Computed values

Within r²SCAN, Nb₂RuAl₃ (P6₃/mmc, hexagonal) is found to have a ΔH_f of -0.54 eV per atom.

Within r²SCAN, TaAlSn (Imma, orthorhombic) (remark: doubtful: the cell and its end members may not have kept one structure) is found to have an energy of mixing ΔE_mix (reference states: TaSn₂ and TaAl₂, both in space group I4/mcm) of 22.79 meV per atom.

MgLu2HfO6 (R3) was studied in GGA-PBEsol, where its ΔH_f equals -3.38 eV per atom.

V₃WSi₂C₂ (P3m1, trigonal) was studied in GGA-PBEsol, where its C33 equals 346.7 GPa, its C44 equals 198.3 GPa, its Poisson's ratio (Voigt–Reuss–Hill average) equals 0.273, its polycrystalline longitudinal elastic wave velocity v_l equals 7.200 km/s, its isotropic aggregate V_S equals 4.021 km/s and its Debye temperature (elastic) equals 591.0 K.

Within r²SCAN, ScGe₂SbSe₅ (P3m1, trigonal) is found to have an average DOS within approximately ±0.2 eV of the Fermi level of 0.164 states/eV per atom.

Within GGA-PBEsol, Cs₂TeN₂ (R-3m, rhombohedral) is found to have a low-frequency dielectric constant of 8.9.

ordered ZrS₀.₅Se₁.₅ (P-3m1, trigonal) was studied in BEEF-vdW (remark: without LO-TO splitting), where its highest phonon wavenumber at q = 0 (without LO–TO splitting) equals 298 cm-1.

Cu₃Mn (R-3m, rhombohedral) was studied in HSE12s (remark: not the ground state), where its average DOS within approximately ±0.2 eV of the Fermi level equals 0.326 states/eV per atom, its spin polarisation near the Fermi level equals -30.71 % and its highest spin moment of any atom equals 4.512 Bohr magnetons.

ScPd2Ag (P4/mmm) was studied in DFT-LDA, where its ΔH_f equals -0.74 eV per atom.

La₂NiPd₃As₄ (C222, orthorhombic) was studied in HISS+SOC, where its V/N equals 18.6 A^3/atom.

ScPt₂Cu (I4/mmm, tetragonal) was studied in HSE, where its average DOS within approximately ±0.2 eV of the Fermi level equals 0.267 states/eV per atom, its Fermi velocity averaged over the Fermi surface equals 7.831 10⁵ m/s, its Voigt–Reuss–Hill shear modulus equals 71.65 GPa, its E_Hill equals 189.0 GPa, its C11 equals 237.7 GPa and its C12 equals 131.8 GPa.

CuHg₂GaS₄ (I-4, tetragonal) was studied in TPSSh, where its calculated E_g equals 0.66 eV.

K₂TlInO₄ (P2/m, monoclinic) was studied in DD-RSH-CAM+SOC, where its calculated E_g (direct) equals 3.893 eV.

Within GGA-PBEsol, ordered Na₀.₅Rb₀.₅Au (P4/mmm, tetragonal) is found to have a V/N of 26.2 A^3/atom.

NbPt₂S₂Se₄ (P3m1, trigonal) was studied in r2SCAN+D3(BJ), where its average DOS within approximately ±0.2 eV of the Fermi level equals 0.293 states/eV per atom.

LuZnAl (Imma, orthorhombic) was studied in PET-OMAD-S (machine-learned potential), where its bulk modulus K equals 82 GPa.

Within HSE, ZrRh (Cmcm, orthorhombic) is found to have a V/N of 17.8 A^3/atom. In experiments on ZrRh (Pm-3m), the volume is 17.24 Å³/atom (diffraction).

YAlO₂S (P4mm, tetragonal) was studied in HSE, where its theoretical density equals 4.117 g/cm3, its mean nearest-neighbour distance equals 2.047 Å, its a-axis length equals 3.643 Å, its cell parameter along the c axis equals 5.467 Å and its ⟨d_NN⟩ (Y site, 4-fold coordination) equals 2.263 Å.

MgGaAlSeS2Te (P1) (-0.8% biaxial strain in the (001) plane) was studied in r2SCAN+SOC, where its strain energy equals 0.478 meV per atom and its mean in-plane stress σ_∥ (positive = tensile) equals -0.377 GPa.

Within HSE, NiAs-type ScTe (P6₃/mmc, hexagonal) (remark: without LO-TO splitting) is found to have a highest phonon wavenumber at q = 0 (without LO–TO splitting) of 214 cm-1.

CoSi (Pnma) (-1.2% biaxial strain in the (001) plane) was studied in r²SCAN (remark: without LO-TO splitting), where its highest phonon wavenumber at q = 0 (without LO–TO splitting) equals 487 cm-1. Measurements on unstrained CoSi (P213) find a highest zone-centre phonon of 420 cm⁻¹ (single crystal, infrared reflectivity).

HfIr₃ (Pm-3m, cubic) was studied in GGA-PBEsol, where its average DOS within approximately ±0.4 eV of the Fermi level equals 0.703 states/eV per atom, its Voigt–Reuss–Hill shear modulus equals 168.3 GPa, its E_Hill equals 427.7 GPa, its C11 equals 451.8 GPa, its C12 equals 240.5 GPa and its C44 equals 229.9 GPa.

Within r2SCAN+rVV10, AlBN₂ (Pm, monoclinic) (at 10 GPa) is found to have a longest Al bond length in the first coordination shell of 1.815 Å and a dilatation ΔV/V of -17.33 %.

Within HSE, Cd₃Zn₄Se₇ (R3m, rhombohedral) (+2% biaxial strain in the (0001) plane) (remark: without LO-TO splitting) is found to have a highest phonon wavenumber at q = 0 (without LO–TO splitting) of 236 cm-1.